Calculated properties

With SCAN, we obtain for Cu (Fm-3m) an electronic DOS in a window of about ±0.2 eV centered on the Fermi energy of 0.285 states/eV per atom and a mean Fermi speed of 11.45 10⁵ m/s.
Calculations on EuNdB12 (Fm-3m) with PBE+U yield a unit-cell parameter a of 8.306 Å.
Calculations on ZrSiO4 (I4_1/amd) ((001) plane strained biaxially by +0.75%) with PET-OMat-S (machine-learned potential) yield a volume of 11.3 Å3/atom. Experiment gives unstrained ZrSiO4 (I41/amd) a volume of 10.95 Å³/atom (diffraction).
With PBE+D3(BJ), we obtain for AlCl3 (C2/m) a volume of 22.5 Å3/atom. In experiments on AlCl3 (C2/m), the volume is 22.09 Å³/atom (diffraction).
Calculations on Na2Bi2S3Se (Imm2) with PBE yield a ΔE_f of -0.71 eV per atom.
With PBE, we obtain for CdPtF6 (R-3) a volume of 13.6 Å3/atom. In the lab, CdPtF6 (R-3) shows a volume of 13.82 Å³/atom (diffraction).
With PBE+D3(BJ), we obtain for CdCl2-type NiCl2 (R-3m) (at 3 gigapascals) a total magnetic moment per atom of 0.67 Bohr magnetons per atom.
With SevenNet-l3i5 (machine-learned potential), we obtain for In3PAs2 (P3m1) ((0001) plane strained biaxially by -1.5%) a strain-induced change in total energy of 4.069 meV atom⁻¹ and a half-trace of the in-plane stress tensor (compression negative) of -1.553 GPa.
Calculations on breithauptite (NiSb) (P6_3/mmc) with PBEsol yield a volume of 16.8 Å3/atom. Experimentally, it has a volume of 17.28 Å³/atom (diffraction).
With Stillinger-Weber (force field), we obtain for Hg2Zn2S3Se (P3m1) (remark: without LO-TO splitting) a top zone-centre optical mode of 447 1/cm.
With PET-OMat-S (machine-learned potential), we obtain for cubic Ag2O (Pn-3m) (-0.5% biaxial strain in the (001) plane) a volume of 18.6 Å3/atom. In experiments on unstrained Ag2O (Pn-3m), the volume is 17.50 Å³/atom (diffraction).
Calculations on murashkoite (FeP) with rSCAN yield a maximum atom-resolved spin moment of 1.366 μB. Experiment gives it an ordered moment of 0.41 μB (MnP type, for Fe, double helix).